Compound & Symmetry & Case & experiment & Method & Remark & Calculated E_g [eV] \\
\hline
PbMg2S3 & P3m1, #156 & - & - & HSE06 & - & 2.18 \\
NbV5 & P-3m1, #164 & +2% uniaxial strain along [0001], other dimensions held & - & WC & - & 0.00 \\
PbSnO3 & R-3, #148 & - & PbSnO3 (Fd-3m): band gap = 2.8 eV (powder, UV-vis diffuse reflectance) & LDA & - & 3.03 \\
Cd5Hg2STe6 & Cm & - & - & optPBE-vdW & doubtful: the gap is so narrow that the bands may be crossed or inverted & 0.10 \\